Calculations on NiAs-type manganese arsenide with r²SCAN yield a mean atomic volume of 17.4 Å³/atom. In experiments on MnAs (Pnma), the volume is 16.73 Å³/atom (diffraction).

With PBE, we obtain for Ba3Pb5 [Cmcm] a mean atomic volume of 38.0 Å³/atom. Measurements on it find a volume of 35.91 Å³/atom (diffraction).